Simulation summary

YSbBr6 in R3 by HSE06+D3 => volume 32.8 Å³/atom
TlBiF4 in P21/m by HSE06 with spin-orbit coupling => valley splitting of the valence edge in HSE06 0.000 meV
CsAuBr2Cl in I4/mmm by HSE => theoretical least direct gap 0.80 eV
Rb2Bi2O5 in P4/mmm by r²SCAN => formation energy -1.29 eV/atom
Cs3Zr4Se8 in R-3m by r2SCAN+rVV10 => highest plasma frequency of any direction 3.58 eV, ratio of the middle to the lowest plasma frequency 4.5
Ba2ZrTeO6 in R3m by r²SCAN => volume 15.6 Å³/atom
DyBi2O4I in P4/mmm by r²SCAN => density 8.65 g/cm³, energy above competing phases -57 meV/atom
CdSn4Te5 in P3m1 by r2SCAN+rVV10 => static dielectric constant 71.5
GaAsP2O8 in C2 by r2SCAN, static, by perturbation theory => powder-averaged static d 0.69 pm/V, largest static d for like polarisations 0.94 pm/V
LiMg2AlS4 in P3m1 by r²SCAN => formation energy -1.50 eV/atom
Zr2Ga in P63/mmc by GGA-PBEsol => volume 19.3 Å³/atom; vs experiment: Zr2Ga (I4/mcm): volume 20.39 Å³/atom (diffraction)
ScNiGe in Pnma by r²SCAN => width of the hyperbolic range of photon energy 0.00 eV, chroma C* 3, lightness L* 73, redness a* 2, yellowness b* 2, least plasma energy over polarisations 2.84 eV
LiTc3Pt2 in P-6m2 by anisotropic Eliashberg theory in PBEsol => superconducting temperature by anisotropic Eliashberg theory 8.2 K
ordered K0.5Na0.5SnI3 in R3 by r²SCAN => formation energy -0.93 eV/atom
BaPbMo2O8 in I-4 by r²SCAN => net magnetic moment 0.00 μB/atom
K2InBr3 in Cmcm by vdW-DF-cx => net magnetic moment 0.00 μB/atom
Tb3AlSi3O12 in Ia-3 by r²SCAN => formation energy -3.41 eV/atom
PbClF in F-43m by GGA-PBEsol => electronic permittivity 4.10, lowest optical vibration at Γ 31 cm⁻¹, highest vibration at Γ, with the longitudinal shift 236 cm⁻¹
Zr5PdBi3 in P63/mcm by r²SCAN => net magnetic moment 0.00 μB/atom
KBSe2 in C2/c by r2SCAN+rVV10 => theoretical band gap 2.34 eV
Hg3SnF6 in R-3 by r²SCAN => formation energy -1.91 eV/atom
Ta2Se in P4/nmm by r2SCAN+rVV10 => net magnetic moment 0.00 μB/atom
Ba2Cu2Ga in P-3m1 by r²SCAN => density 5.04 g/cm³, energy above competing phases 26 meV/atom, cohesive energy 3.13 eV/atom, states at Fermi level 0.71 per eV per atom
Ti3InH in Pm-3m by r²SCAN => formation energy -0.34 eV/atom